Calculations on SrTiO3 [R3m] with PBEsol yield a cell length a of 5.507 Å and a length of lattice vector c of 6.752 Å. With PET-OMat-S (machine-learned potential), we obtain for the (11-20) surface of AuAg3 [R-3m] (5.9 Å film) an E_surf of 0.85 J m⁻². With PBE, we obtain for the neutral magnesium vacancy (site 1 of 2) in Mg2GeSiO6 [R3, no. 146] (supercell size: 40 atoms) a M_tot per cell of 2 Bohr magnetons and a maximum site-projected spin moment of 0.209 Bohr magnetons. Measurements on bulk GaS (P63/mmc) find a smallest direct gap of 2.79 eV (powder, diffuse reflectance). With PBE+rVV10L, we obtain for a sheet of β-GaS [P6_3/mmc, no. 194] (3-layer-thick film) a calculated Eg^dir of 1.922 eV. Calculations on GeTiO4(100) surface [P-42_1m, no. 113] (4.6 Å slab) with r²SCAN yield an IP of 8.54 eV. Calculations on the (110) surface of Ti-Au-Ag compound TiAuAg2 [P4/mmm, no. 123] (4.8 Å slab) with PBE yield a DOS within ~0.2 eV of EF of 0.715 states/eV per atom, a DOS spin polarization near EF of 21.83 % and a maximum site-projected spin moment of 1.227 Bohr magnetons. Calculations on the neutral arsenic vacancy in Al2AsP [P-4m2, no. 115] (32-atom supercell, elemental reference states) with PET-OMat-S (machine-learned potential) yield an E_form of 3.63 eV. With RPBE, we obtain for the neutral antimony vacancy (next to 5 S and 1 Te) in a sheet of Sb4S3Te3 (20-atom supercell, elemental reference states) (remark: doubtful: it includes the strain energy of another functional's geometry) an E_form of 1.04 eV. With PBE, we obtain for K2Li8TaNbO10 [P1, no. 1] (remark: doubtful: it includes the strain energy of another functional's geometry) a mixing enthalpy with respect to P-1 KLi4NbO5 and P-1 KLi4TaO5 of -0.463 meV atom⁻¹. Calculations on the (11-20) surface of tantalum niobium carbide TaNb3C4 [R-3m, no. 166] (7.9 Å slab) with PET-OMat-S (machine-learned potential) yield an E_surf of 2.81 J m⁻². Calculations on a neutral Si vacancy (site 1 of 5) in SnSi5 [P-3m1] (36-atom cell, Si-rich) with PET-MAD-S 1.6 (machine-learned potential) yield an E_form of 3.87 eV. Calculations on MoAsF [R3m, no. 160] with r²SCAN yield a calculated Eg^dir of 1.559 eV. Calculations on the neutral oxygen vacancy (site 5 of 5) in Cd2SiMoO7 [Cm, no. 8] (33-atom supercell, elemental reference states) with PBEsol yield an E_form of 4.18 eV. In experiments on SnO (P4/nmm), the electron affinity is 3.8 eV (printed film about 4 nm thick, UPS). With LDA, we obtain for a sheet of α-SnO (2-layer-thick film) an electron affinity (EA) of 3.95 eV. Experiment gives Fe (Im-3m) a volume of 11.77 Å³/atom (300 K, diffraction). With SevenNet-l3i5 (machine-learned potential), we obtain for bcc Fe [Im-3m] a cell volume per atom of 11.5 Å^3/atom. With rSCAN, we obtain for the (100) surface of hafnium titanium oxide HfTiO4 [I-4m2, no. 119] (7.8 Å slab) an IP of 7.24 eV.